Simulation summary

compound & symmetry & system & theory & volume [Å³/atom] & lab value \\
\hline
Sb2Se2Te & R3m, No. 160 & +1.2% uniaxial deformation along [1-100] & SevenNet-l3i5+D3(BJ) (machine-learned potential) & 27.7 & unstrained Sb2Se2Te (R3m): volume 28.79 Å³/atom (diffraction) \\